When a (11-20)-oriented ordered Cd₀.₅Zn₀.₅S₀.₅Se₀.₅ surface [P3m1] (4.1 Å film) is calculated with HSE06@PBE, the E_vac − E_VBM is 6.83 eV.

We ran DFT-PBEsol on a (100)-oriented Cd₂HgSSe₂ surface [Imm2] (8.5 Å film) and found that its E_vac − E_VBM is 5.65 eV.

Experimentally, PbTe (Fm-3m) has an ionisation energy of 4.9 eV (photoemission threshold). When a (001)-oriented rock-salt PbTe surface [Fm-3m] (12.9 Å film) is calculated with DFT-r2SCAN, the E_vac − E_VBM is 4.76 eV.

We ran PW91 on a (110) film of InP (about 8 Å thick, with Bi for the outermost P) and found that its E_vac − E_VBM is 3.62 eV.

We ran DFT-PBE on the (100) surface of GaAlAs2 [C2] (20.3 Å film) and found that its E_vac − E_VBM is 5.12 eV.

When a free-standing 2D crystal of PbBrI [R3m] (2 layers) is calculated with vdW-DF-cx (remark: doubtful), the E_vac − E_VBM is 6.47 eV.

We ran DFT (LDA) on a (111)-oriented cuprite-type Ag₂O surface [Pn-3m] (10.7 Å film) and found that its E_vac − E_VBM is 5.27 eV.

When a (010)-oriented ordered LiGa₀.₅Al₀.₅O₂ surface [C2/m] (5.7 Å film) is calculated with revPBE+D3(BJ), the E_vac − E_VBM is 5.96 eV.

As measured, Sn3N4 (Fd-3m) has an ionisation energy of 5.9 eV (film). When a (0001)-oriented β-Sn₃N₄ surface [P6₃/m] (6.9 Å film) is calculated with rev-vdW-DF2, the E_vac − E_VBM is 6.00 eV.

When a free-standing 2D crystal of PdPtBr₄ is calculated with DFT-PBEsol (remark: doubtful), the E_vac − E_VBM is 5.96 eV.

We ran DFT-PBE on a free-standing 2D crystal of B₂CSe [R3m] (2 layers) (remark: doubtful) and found that its E_vac − E_VBM is 3.84 eV.

Measurements on GaP (F-43m) find an ionisation energy of 6 eV (approximate). When the (10-10) surface of wurtzite GaP [P63mc] (6.7 Å film) is calculated with DFT-PBE, the E_vac − E_VBM is 5.33 eV.

When a (100)-oriented β-Ga₂O₃ surface (17.9 Å film) is calculated with HSE06@PBE, the E_vac − E_VBM is 8.39 eV.

We ran DFT-PBEsol on the (001) surface of rock-salt RbF [Fm-3m] (8.6 Å film) and found that its E_vac − E_VBM is 5.77 eV.

When a (100)-oriented TiWO₅ surface [Pmn2₁] (9.5 Å film) is calculated with DFT-PBE, the E_vac − E_VBM is 6.58 eV.

We ran DFT-PBEsol on a (100)-oriented orthorhombic perovskite BaZrS₃ surface (3.5 Å film) and found that its E_vac − E_VBM is 4.79 eV.